Simulation summary

Crystal; Symmetry; Case; Method; Remark; Highest phonon wavenumber at q = 0 (without LO–TO splitting) [cm^-1]; observed
Sr2UPbO6; No. 225; -; DFT-r2SCAN; without LO-TO splitting; 739; -
Ag2MnF6; No. 12; -; PET-OMat-S (machine-learned potential); without LO-TO splitting; 516; -
Nb8Re; No. 139; -; DFT-PBEsol; without LO-TO splitting; 219; -
CdMoF6; No. 194; -; PET-OMat-S (machine-learned potential); without LO-TO splitting; 629; -
Ni3GeS4; No. 25; -; SevenNet-l3i5 (machine-learned potential); without LO-TO splitting; 333; -
ZrSi5N8; No. 216; -; SevenNet-0+D3(BJ) (machine-learned potential); without LO-TO splitting; 1115; -
CoRuAg14; No. 65; -; PET-OMat-S (machine-learned potential); without LO-TO splitting; 181; -
HgAsP; No. 160; -; SevenNet-0 (machine-learned potential); "doubtful: it relaxed to a cell whose proportions differ from the given one's by over 8%; without LO-TO splitting"; 302; -
MgCo2Pd9; No. 139; -; PET-OMat-S (machine-learned potential); without LO-TO splitting; 266; -
Ru2Ni9As; No. 123; -; PET-OMat-S (machine-learned potential); without LO-TO splitting; 255; -
aluminum (Al); No. 206; -; DFT-PBEsol; without LO-TO splitting; 377; -
C6H28N6S6Pb2; No. 2; -; DFT-PBEsol; without LO-TO splitting; 3318; -
Se2F; C2/m; -; SevenNet-l3i5+D3(BJ) (machine-learned potential); without LO-TO splitting; 317; -
silver(II) sulfate (AgSO4); No. 82; -; AM05; without LO-TO splitting; 982; AgSO4 (beta, monoclinic CuSO4-related, P21/c): highest zone-centre phonon 1184 cm⁻¹ (powder, Raman spectroscopy)
Rb3NaAu2As2; Pm; -; PET-MAD-S 1.6 (machine-learned potential); without LO-TO splitting; 206; -
TlAgCdS2; No. 13; -; PET-OMAD-S (machine-learned potential); without LO-TO splitting; 334; -
Sb8S9; No. 166; -; SevenNet-l3i5+D3(BJ) (machine-learned potential); without LO-TO splitting; 285; -
LaYMn4Si4; No. 65; -; DFT-PBEsol; without LO-TO splitting; 398; -
Ti2Nb2IrCu; No. 123; -; DFT-PBEsol; without LO-TO splitting; 296; -
C28H14Cl2N4; No. 2; +2.25% biaxial strain parallel to (001); r2SCAN+D3(BJ); without LO-TO splitting; 3202; -
CdNbF6; No. 225; -; PET-MAD-S 1.6 (machine-learned potential); without LO-TO splitting; 578; -
Cd5MgSTe5; Pmm2; -; PET-OMat-S (machine-learned potential); without LO-TO splitting; 267; -
La3Li3Sb4; No. 220; -; PET-OMat-S (machine-learned potential); without LO-TO splitting; 392; -
NiVO4; No. 12; -; MACE-MPA-0 (machine-learned potential); without LO-TO splitting; 961; -